KYS<sub>2</sub> (No. 166)
functional: PW91
computed band gap: 2.34 eV
observed: KYS2 (R-3m): band gap 4.01 eV (doped, band edge in photoluminescence excitation)

CaAl<sub>2</sub>Si<sub>2</sub> (No. 164), lattice fixed to that of SrAl<sub>2</sub>Si<sub>2</sub>
functional: PBEsol
computed band gap: 0.00 eV
observed: unstrained CaAl2Si2 (CaAl2Si2 type, P-3m1): band gap 0 eV (a metal, no gap)

defect chalcopyrite HgAl<sub>2</sub>Se<sub>4</sub> (No. 82)
functional: LDA
computed band gap: 1.42 eV

InAl<sub>2</sub>P<sub>2</sub>As (No. 119), ε<sub>biax</sub> = -1.5% in the (001) plane
functional: HSE06@PBE
computed band gap: 2.04 eV

CrB-type CaSi (Cmcm)
functional: revPBE
computed band gap: 0.00 eV

KLiS (No. 129)
functional: HSEsol
computed band gap: 4.20 eV

disilicon dinitride oxide (No. 36), under an applied pressure of 1.5 GPa
functional: AM05
computed band gap: 5.42 eV

zinc-blende ZnS, ε<sub>biax</sub> = +0.8% in the (001) plane
functional: PBE0@PBE
computed band gap: 4.10 eV
observed: unstrained ZnS (sphalerite, F-43m): band gap 3.6 eV (at Γ)

ordered KMgSb<sub>0.75</sub>P<sub>0.25</sub> (No. 107)
functional: PBEsol
computed band gap: 1.27 eV

GaBAs<sub>2</sub> (No. 160)
functional: PBEsol
computed band gap: 0.24 eV

AlTiCN (No. 160)
functional: PBEsol
computed band gap: 0.00 eV

half-Heusler titanium nickel tin
functional: PBEsol
computed band gap: 0.44 eV

lithium iodide (No. 186), applied [11-20]–[0001] shear of +3%
functional: WC
computed band gap: 4.25 eV
observed: LiI (P63mc): optical gap 6.12 eV (film, exciton spectrum)

stishovite (silicon dioxide)
functional: B3LYP
computed band gap: 7.84 eV
observed: optical gap 8.75 eV (single crystal, 290 K, optical absorption threshold)

B1 calcium selenide, ε<sub>biax</sub> = +1.2% in the (001) plane
functional: GW (G₀W₀@PBE)
computed band gap: 3.63 eV
observed: unstrained CaSe (NaCl type, Fm-3m): band gap 3.85 eV (single crystal, 2 K, indirect, X conduction band to Γ valence band)

Na4ClF3 (Pm-3m)
functional: LDA
computed band gap: 5.25 eV

antifluorite potassium monoxide (No. 225)
functional: PBE0
computed band gap: 3.90 eV

zinc-blende gallium(III) nitride (No. 216)
functional: HSE06
computed band gap: 3.05 eV
observed: band gap 3.3 eV (cubic)

zinc-blende aluminium phosphide (No. 216), ε<sub>biax</sub> = -4.5% in the (001) plane
functional: HSE06
computed band gap: 1.88 eV
observed: unstrained AlP (cubic, F-43m): band gap 2.4 eV (298 K)

A15 V<sub>3</sub>Sn
functional: optB86b-vdW
computed band gap: 0.00 eV
observed: band gap 0 eV (A15, a metal, no gap)

WZ indium(III) phosphide
functional: PBEsol
computed band gap: 0.62 eV
observed: InP (P63mc): band gap 1.42 eV (nanostructure, 300 K, photoluminescence)

LiC (No. 71), ε<sub>biax</sub> = +1.6% in the (001) plane
functional: r²SCAN
computed band gap: 3.77 eV

Mg2Si (Fm-3m)
functional: GW (G₀W₀@PBE)
computed band gap: 0.56 eV
observed: band gap 0.77 eV (antifluorite, 0 K, indirect)

NaCl-type calcium telluride, ε<sub>biax</sub> = -3% in the (111) plane
functional: vdW-DF
computed band gap: 1.75 eV
observed: unstrained CaTe (Fm-3m): optical gap 4.1 eV